DFT results

## TiZrSi2 (P2_1/m), -1% equibiaxial strain in (100)
PBE results
length of lattice vector a: 5.210 Å
cell parameter along the b axis: 3.686 Å
c-axis length: 6.743 Å
crystallographic density D_x: 5.008 g/cm3
⟨d_NN⟩: 2.538 Å
shortest Ti–X distance (X in the first shell): 2.594 Å

## Ni3TeP3Cl3 (R3), uniaxially strained by -1.6% along [0001]
PBE+D3(BJ) results
length of lattice vector a: 5.842 Å
c-axis length: 19.77 Å
crystallographic density D_x: 4.288 g/cm3
⟨d_NN⟩: 2.255 Å
shortest Ni–X distance (X in the first shell): 2.121 Å
longest Ni bond length in the first coordination shell: 2.414 Å

## PbCdS2O6 (Pm)
PBEsol results
length of lattice vector a: 4.363 Å
cell parameter along the b axis: 5.236 Å
c-axis length: 6.210 Å
crystallographic density D_x: 5.918 g/cm3
⟨d_NN⟩: 1.731 Å
conventional-cell β: 108.4 deg

## CrVP8 (C2)
PBEsol results
length of lattice vector a: 5.188 Å
cell parameter along the b axis: 10.78 Å
c-axis length: 5.704 Å
crystallographic density D_x: 3.892 g/cm3
⟨d_NN⟩: 2.227 Å
conventional-cell β: 110.2 deg

## Cd5MgSe5Te (Cm)
PBEsol results
length of lattice vector a: 14.38 Å
cell parameter along the b axis: 4.348 Å
c-axis length: 12.21 Å
crystallographic density D_x: 5.331 g/cm3
⟨d_NN⟩: 2.628 Å
conventional-cell β: 115.1 deg

## NbVO4 (I4_1md), AFM, alternating (001) planes
PBEsol results
length of lattice vector a: 6.625 Å
c-axis length: 5.912 Å
crystallographic density D_x: 5.321 g/cm3
⟨d_NN⟩: 1.932 Å

## Ag3AsSe3 (R3c)
r2SCAN results
length of lattice vector a: 11.38 Å
c-axis length: 8.962 Å
crystallographic density D_x: 6.304 g/cm3
⟨d_NN⟩: 2.486 Å
experimental value: a = 11.299, c = 8.759 Å (diffraction)

## InGaAl2N4 (Pm), +1.5% uniaxial strain along [100]
PBEsol results
length of lattice vector a: 5.332 Å
cell parameter along the b axis: 3.210 Å
c-axis length: 5.596 Å
crystallographic density D_x: 5.107 g/cm3
⟨d_NN⟩: 1.934 Å
shortest N–X distance (X in the first shell): 1.874 Å